Calculated properties

r2SCAN meta-GGA gives trigonal Zn4MnS5 in P3m1 a volume per atom of 20 Å³/atom.
Measurements on Ni2NbBO6 (Pnma) find a volume of 9.73 Å³/atom (diffraction). r2SCAN+U gives orthorhombic Ni2NbBO6 in Pnma a volume per atom of 10 Å³/atom.
r2SCAN meta-GGA gives monoclinic scandium niobate (ScNbO4) in C2/m a volume per atom of 14 Å³/atom.
r2SCAN meta-GGA predicts that monoclinic CrAs2F in C2 has a volume per atom of 18 Å³/atom.
r2SCAN+rVV10 predicts that orthorhombic Na2SrMgBi2 in Pmc2_1 has a volume per atom of 31 Å³/atom.
r2SCAN meta-GGA gives YScTeO6 in P-31c a volume per atom of 13 Å³/atom.
In experiments on LiNbS2 (P63/mmc), the volume is 15.49 Å³/atom (diffraction). r2SCAN meta-GGA predicts that 2H-LiNbS2 has a volume per atom of 16 Å³/atom.
r2SCAN+U gives Bi2FeTiO6 in P1 a volume per atom of 13 Å³/atom.